{"formula": "SrSn3Ti4O12", "sg": "Amm2", "case": "at 16 GPa", "xc": "GW (G₀W₀@r²SCAN)", "calculated lowest direct band-gap energy E_dir [eV]": 2.264}
{"formula": "CoCu7", "sg": "P2/m", "xc": "DFT-PBEsol", "E_f [eV/atom]": 0.06}
{"formula": "SrYMg₄Ir₂", "sg": "Amm2, #38", "xc": "MACE-MPA-0 (machine-learned potential)", "E_f [eV/atom]": -0.37}
{"formula": "Al₆Te₂Se₃S", "sg": "P3m1, #156", "case": "-1% biaxial strain in the (0001) plane", "xc": "rev-vdW-DF2", "reciprocal of the direction-averaged inverse hole effective mass [m0]": 0.331, "E_strain [meV/atom]": 1.799, "mean in-plane stress (negative in compression) [GPa]": -1.061}
{"formula": "C₄H₇BrINS₂", "sg": "Cc, #9", "case": "at 3 GPa", "xc": "DSH", "calculated lowest direct band-gap energy E_dir [eV]": 4.310}
{"formula": "NbGeC₂", "sg": "P3m1, #156", "xc": "DFT (r2SCAN)", "density [g/cm3]": 5.984, "mean nearest-neighbour distance [Å]": 2.025, "a [Å]": 3.303, "unit-cell edge length c [Å]": 22.27, "average of the 4 shortest interatomic distances from the Ge site [Å]": 2.010}
{"formula": "Sr₄N₂HBr", "sg": "R3̄m, #166", "xc": "DFT (r2SCAN)", "mean atomic volume [Å³/atom]": 22.2}
{"formula": "YSc₂Sb₃", "sg": "I4/mmm, #139", "xc": "WC", "remark": "doubtful: it includes the strain energy of another functional's geometry", "E_f [eV/atom]": -1.05}
{"formula": "GeClF₃", "sg": "Cmc2₁, #36", "case": "at 3 GPa", "xc": "r²SCAN+D3(BJ)", "remark": "doubtful", "reciprocal of the direction-averaged inverse hole effective mass [m0]": 3.035}
{"formula": "Fe₆CoPt₂Ni", "sg": "P4mm, #99", "case": "at 2.5 GPa", "xc": "DFT (r2SCAN)", "magnetization M [μ_B/atom]": 2.10}
{"formula": "rock salt CdTe", "case": "-0.75% biaxial strain in the (111) plane", "experiment": "unstrained CdTe (F-43m): volume = 34.01 Å³/atom (diffraction)", "xc": "DFT (r2SCAN)", "mean atomic volume [Å³/atom]": 28.0}
{"formula": "ordered Hf₂In₀.₅Ga₀.₅", "sg": "Cmmm, #65", "case": "+2.4% uniaxial strain along [010]", "xc": "DFT (LDA)", "electronic DOS in a window of about ±0.2 eV centered on the Fermi energy [states/eV per atom]": 0.443}
{"formula": "ZrP2O6H2", "sg": "P-3m1", "case": "+1.6% biaxial strain in the (0001) plane, other dimensions held", "xc": "r²SCAN+D3(BJ)", "reciprocal of the direction-averaged inverse hole effective mass [m0]": 1.946, "E_strain [meV/atom]": 4.190, "mean in-plane stress (negative in compression) [GPa]": 3.827}
{"formula": "Mg2GeO4", "sg": "Fd-3m", "experiment": "Mg2GeO4 (spinel, Fd-3m): optical gap = 5.1 eV (film, spectroscopic ellipsometry)", "xc": "WC", "calculated lowest direct band-gap energy E_dir [eV]": 3.393}
{"formula": "Ti₂NbCo₈Al", "sg": "Fmmm, #69", "case": "+2% biaxial strain in the (001) plane", "xc": "r²SCAN-L", "electronic DOS in a window of about ±0.4 eV centered on the Fermi energy [states/eV per atom]": 1.026}
{"formula": "Ba3P2O2S6", "sg": "P-3m1", "xc": "DFT-PBEsol", "E_f [eV/atom]": -1.72}